Formula, Space group, System, Functional, Remark, Result, lab value
rhombohedral Al5AsSb4, R3m, -, hybrid DFT (HSE06), -, calculated Eg 1.1 eV, -
InSb-I, -, (111)-plane biaxial strain: +3%, PET-OMat-S (machine-learned potential), -, "average lattice thermal conductivity at 300 K 9.308 W/(m K); lattice thermal conductivity κ⊥ (normal to c) at 300 K 9.520 W/(m K); lattice contribution to the c-axis thermal conductivity at 300 K 8.883 W/(m K); isotopically pure lattice thermal conductivity κ_pure at 300 K, averaged over x, y and z 9.346 W/(m K)", "InSb (F-43m): thermal conductivity = 18 W/(m K) (1e+17 carriers per cm³, 273 K, n-type); unstrained InSb (zincblende, F-43m): thermal conductivity = 17 W/(m K) (298 K)"
cubic BaFeO3, -, (111)-plane biaxial strain: +2.4%, hybrid DFT (HSE06), -, calculated Eg 0.0 eV, -
tetragonal BaMnPF, P4/nmm, -, WC, -, DOS within ~0.2 eV of EF 0.639 states/eV per atom; spin polarization near the Fermi level -72.33 %; highest spin magnetic moment among all atomic sites 1.501 μ_B, -
ReB2, R-3m, +0.8% biaxial strain in the (10-10) plane, PET-OMAD-S (machine-learned potential), -, lowest Γ-point phonon frequency excluding acoustic modes (imaginary reported as negative) 88.17 cm^-1, -
LiAgZnSiSe3Te, P1, -, MACE-MPA-0 (machine-learned potential), without LO-TO splitting, top zone-centre optical mode 369 cm^-1, -
trigonal BaSi2, -, shear strain of +5.4% between the [0001] and [1-100] directions, hybrid DFT (HSE06), -, calculated Eg 0.0 eV, unstrained BaSi2 (Pnma): band gap = 1.24 eV (diffuse reflectance)
monoclinic Al3GaSnAs2Se, Cm, -, DFT (r2SCAN), -, formation enthalpy -0.4 eV atom⁻¹, -
monoclinic Ag2H6As2IBr, Pm, -, HSE03, -, calculated minimum direct energy gap 2.868 eV, -
rhombohedral barium strontium platinum germanide (BaSrPtGe), R3m, -, MACE-MPA-0 (machine-learned potential), -, G_VRH 7.71 GPa; Hill-averaged Young's modulus 19.22 GPa; elastic tensor component C11 43.94 GPa; elastic tensor component C12 11.74 GPa; elastic tensor component C13 2.08 GPa; elastic tensor component C33 14.37 GPa, -
ilmenite-type NiTiO3, -, -, rigid-ion Morse (force field), not the ground state, cell volume per atom 10 Å³ per atom, volume = 10.11 Å³/atom (diffraction)
VWSe3Te, P3m1, on the lattice of TaWSe3Te, rVV10, without LO-TO splitting, top zone-centre optical mode 308 cm^-1, -